Calculated properties

compound & space group & system & theory & remark & top zone-centre optical mode [cm^-1] & experiment \\
\hline
ZrY$_{2}$N$_{3}$ & P$\bar{3}$m1, #164 & at 16 GPa & r2SCAN & without LO-TO splitting & 558 & - \\
Sn$_{3}$SeTe$_{2}$ & P$\bar{3}$m1, #164 & - & PBEsol & without LO-TO splitting & 144 & - \\
InZnY$_{2}$ & P4/mmm, #123 & +2.4% uniaxial strain along [001] & r2SCAN & without LO-TO splitting & 149 & - \\
CoNiO$_{2}$ & R$\bar{3}$m, #166 & - & HSE06 & without LO-TO splitting & 787 & - \\
AlRh$_{2}$Si$_{2}$ & P$\bar{3}$m1, #164 & on the lattice of Ni2AlSi2 & MACE-MPA-0 (machine-learned potential) & without LO-TO splitting & 530 & - \\
PbCd$_{2}$S$_{2}$Te & Imm2, #44 & on the lattice of Cd2HgS2Te & HSE06 & without LO-TO splitting & 311 & - \\
stannite Cu2HgGeTe4 & I-42m & - & PBEsol & without LO-TO splitting & 220 & - \\
Y$_{3}$MgC & Pm$\bar{3}$m, #221 & - & PBEsol & without LO-TO splitting & 246 & - \\
ordered Ta$_{0.5}$Nb$_{0.5}$As$_{0.5}$Sb$_{0.5}$ & Pmm2, #25 & - & PBEsol & without LO-TO splitting & 258 & - \\
molybdenum dinitride & P$\bar{6}$m2, #187 & - & r2SCAN & without LO-TO splitting & 1086 & - \\
PbSrP & P4/nmm, #129 & - & r2SCAN & without LO-TO splitting & 325 & - \\
GaAl$_{2}$Ag$_{3}$Au$_{3}$Y$_{3}$ & Imm2, #44 & +3.6% uniaxial strain along [001], other dimensions held & PBEsol & without LO-TO splitting & 202 & - \\
LaCaNaBr$_{6}$ & P3, #143 & -2.25% biaxial strain in the (11-20) plane & r2SCAN & without LO-TO splitting & 158 & - \\
BrCl & Cmcm & - & PBEsol+D4 & doubtful: it relaxed to a cell whose proportions differ from the given one's by over 8%; without LO-TO splitting & 284 & - \\
TiAg$_{2}$BaF$_{8}$ & P2/m, #10 & at 2 GPa & PBEsol & without LO-TO splitting & 581 & - \\
germanium oxide & I4/m, #87 & - & HSE06 & without LO-TO splitting & 848 & GeO2 (rutile-type, P42/mnm): highest zone-centre phonon = 873 cm⁻¹ (300 K, micro-Raman spectroscopy) \\
AlWO$_{4}$ & Cmmm, #65 & +2.4% biaxial strain in the (010) plane & PBEsol & without LO-TO splitting & 818 & - \\
LaBaNO & R3m, #160 & +1.5% biaxial strain in the (10-10) plane, other dimensions held & MACE-MPA-0 (machine-learned potential) & without LO-TO splitting & 400 & - \\
ordered ScOI$_{0.75}$Br$_{0.25}$ & Cm, #8 & - & rVV10 & without LO-TO splitting & 557 & - \\
AlCdAgTe$_{3}$ & Cm, #8 & - & PBEsol & without LO-TO splitting & 323 & - \\
wurtzite InP & P63mc & +4.5% shear strain between [11-20] and [0001] & GFN1-xTB (tight binding) & without LO-TO splitting & 337 & unstrained InP (zincblende, F-43m): highest zone-centre phonon = 308.2 cm⁻¹ (4.2 K, quoted from earlier work) \\
HfZrTi2Ni4Ge4 & Pm & +3.38% shear strain between [010] and [001] & PBEsol & without LO-TO splitting & 295 & - \\
As2S3 & Pnma & - & HSE06+D3(BJ) & without LO-TO splitting & 418 & - \\
1T-vanadium diselenide & - & +3% shear strain between [1-100] and [11-20] & LDA & doubtful; without LO-TO splitting & 364 & - \\
Cu$_{3}$Ta & Pm$\bar{3}$m, #221 & - & HSE12 & without LO-TO splitting & 147 & - \\
TiTa2W3N6 & P3m1 & - & PET-OMat-S (machine-learned potential) & without LO-TO splitting & 620 & - \\
ZnCdMg$_{4}$O$_{6}$ & P2/m, #10 & - & PBEsol & without LO-TO splitting & 605 & - \\
NiIrGeSi & Pmn2$_{1}$, #31 & - & PBEsol & without LO-TO splitting & 458 & - \\
Sr4ZnIn & P4/mmm & - & PBEsol & without LO-TO splitting & 112 & - \\
TiMo2Ga9 & Fmmm & on the lattice of TiMo2Al9 & r2SCAN & without LO-TO splitting & 276 & - \\
cesium bromide & P6$_{3}$/mmc, #194 & started as P63/mmc & PBEsol & without LO-TO splitting & 90 & CsBr (Pm-3m): highest zone-centre phonon = 76.39 cm⁻¹ (measured phonon dispersion) \\
Tl2ZrBr5I & I4mm & - & r2SCAN & without LO-TO splitting & 228 & - \\